Crystal & Symmetry & experiment & Theory & in-plane electron effective mass m*ab [mₑ] & c-axis electron effective mass [mₑ] \\
\hline
Pb2Cu(OH)4Cl2 & P4mm & - & r2SCAN+rVV10 & 17 & 15 \\
GaInZn3O6 & R3m & GaInZn3O6 (R-3m): electron mass = 0.2 m_e (Seebeck coefficient against carrier density) & r2SCAN meta-GGA & 0.23 & 0.23 \\